Formula; Space group; Case; Theory; Volume per atom [A^3/atom]; experiment
6H-silicon carbide; -; -; PBEsol; 10; volume = 10.36 Å³/atom (6-layer polytype, diffraction)
ordered In0.2Al0.8P; R3m, rhombohedral; -; PET-OMAD-S (machine-learned potential); 21; -
LiCuIBr; P3m1; -; PBE+U+SOC; 28; -
rhombohedral barium titanate; R3m, rhombohedral; -0.8% (10-10) biaxial strain; CHGNet 0.3.0+D3(BJ) (machine-learned potential); 13; unstrained BaTiO3 (R3m): volume = 12.84 Å³/atom (diffraction)
In7BAs8; Pmm2, orthorhombic; -; MS2; 26; -
ordered AlSb0.25As0.75; P-43m, cubic; -; PBEsol; 24; -
Rb3Na2Br5; I4/mmm; +3% biaxial strain in the (001) plane; r2SCAN+D3(BJ); 37; -
AgLiTaNbO6; R3, rhombohedral; -; LDA; 11; -
Ga5AlP6; Cm, monoclinic; -; GFN1-xTB (tight binding); 22; -
Zr3TiZnAl3; Pm; -; PBE; 18; -
ordered CuGa0.5Al0.5O2; P2/m, monoclinic; at 10 GPa; MACE-MPA-0+D3(BJ) (machine-learned potential); 10; -
ordered In0.25Ga0.75Sb; R3m, rhombohedral; -; PBE; 32; -
WC-type vanadium carbide; -; +1% (0001) biaxial strain; r2SCAN; 9; unstrained VC (Fm-3m): volume = 9.14 Å³/atom (diffraction)
Ru5Pt3Ni2; P2/m, monoclinic; -; MACE-MPA-0 (machine-learned potential); 14; -
Rh3Al4; I4/mmm; -; PBE; 15; -
double perovskite Cs2AgSbCl6; Fm-3m; -; PBE; 32; volume = 30.32 Å³/atom (213 K, diffraction)
Ca7Fe4Pb13; P4/m; -; PBE; 28; -
In6P3As2Sb; P3m1; -0.5% biaxial strain in the (0001) plane; MACE-MPA-0+D3(BJ) (machine-learned potential); 28; -
CsCdI2Br; Pmmm, orthorhombic; uniaxially strained by +2.4% along [010]; PBEsol+D3; 37; -
ordered Al0.5Ga1.5O3; Cm, monoclinic; -0.75% (001) biaxial strain; GFN1-xTB (tight binding); 11; -
WMoS3Te; P3m1; +3% biaxial strain in the (0001) plane; PET-OMat-S+D3(BJ) (machine-learned potential); 20; -
BaSrTi2O6; I4mm; +1% uniaxial strain along [100]; rigid-ion Morse (force field); 13; -
Ir5Sn7; I4mm, tetragonal; -4.5% (001) biaxial strain; PBE; 19; -
ScCuTe2; P3m1, trigonal; uniaxially strained by +1% along [11-20]; PET-OMat-S+D3(BJ) (machine-learned potential); 25; -